Simulation summary

SCAN+rVV10 run on tetragonal Ag2LaMg2 [I4/mmm, tetragonal] finished: D(E) averaged from about 0.2 eV below to about 0.2 eV above E_F = 0.640 states/eV per atom
PET-OMat-S (machine-learned potential) run on tetragonal SiTiV [P4/nmm, tetragonal] finished: G_VRH = 52.16 GPa, Young's modulus (Voigt–Reuss–Hill average) = 140.1 GPa, C11 = 188.6 GPa, C12 = 148.9 GPa, C13 = 83.98 GPa, C33 = 335.8 GPa
PET-OMat-S (machine-learned potential) run on Ag2SiS3 [Cmc21] (remark: without LO-TO splitting) finished: highest Γ-point phonon frequency = 545 cm^-1
GGA-PBEsol run on tetragonal AlAuS2 [I-42d, tetragonal] finished: reciprocal of the direction-averaged inverse hole effective mass = 0.437 m₀
PET-MAD-S 1.6+D3(BJ) (machine-learned potential) run on CaThBr6 [C2/m] finished: V/N = 35.6 Å^3/atom
HSE run on TaMo5 [P2/m], +2% uniaxial strain along [100], other dimensions held finished: computed band gap = 0.00 eV
r²SCAN run on tetragonal Cs2FrO4Ta [I-42m, tetragonal] finished: softest optical mode frequency at q = 0 (negative if unstable) = -41.58 cm^-1
rVV10 run on rhombohedral Bi2GeTe4 [R-3m, rhombohedral], uniaxial strain ε = +1.5% along [1-100] (remark: without LO-TO splitting) finished: highest Γ-point phonon frequency = 138 cm^-1 [experiment: unstrained Bi2GeTe4 (R-3m): highest zone-centre phonon = 159.8 cm⁻¹ (single crystal, 4 K, Raman scattering)]
GGA-PBEsol run on rhombohedral BaCu2In [R-3m, rhombohedral] finished: C13 = 19.70 GPa, C33 = 65.46 GPa, C44 = 11.04 GPa, direction-averaged ω_p = 4.915 eV, in-plane Drude plasma frequency = 5.720 eV, (ρλ)_avg over directions = 14.53 10⁻¹⁶ Ω m²
optB88-vdW run on AgIn5 [P4/mmm] finished: V/N = 25.4 Å^3/atom
r²SCAN run on tetragonal Pt2Si [P4/nmm, tetragonal] finished: computed band gap = 0.00 eV
GGA-PBEsol run on monoclinic MgO6V2 [C2/m, monoclinic], uniaxial strain ε = -3.6% along [100] (remark: doubtful: a label or description may not fit the structure that was computed; without LO-TO splitting) finished: highest Γ-point phonon frequency = 994 cm^-1 [experiment: unstrained MgO6V2 (C2/m): highest zone-centre phonon = 925 cm⁻¹ (powder, Raman)]
r²SCAN run on rhombohedral Al4AsInP4 [R3m, rhombohedral] finished: V/N = 22.0 Å^3/atom
GGA-PBEsol run on rhombohedral In7P4Sb3 [R3m, rhombohedral] finished: softest optical mode frequency at q = 0 (negative if unstable) = 22.11 cm^-1
PBEsol+DMFT run on trigonal Ta2TiW3 [P-3m1, trigonal] finished: long-time d-shell moment in the paramagnet (maximum over sites) = 0.254 μ_B, largest instantaneous d-shell magnetic moment = 1.606 μ_B, mass enhancement factor = 1.082
r²SCAN run on K2VMnF6 [Fm-3m] finished: total magnetic moment per atom = 0.20 Bohr magnetons per atom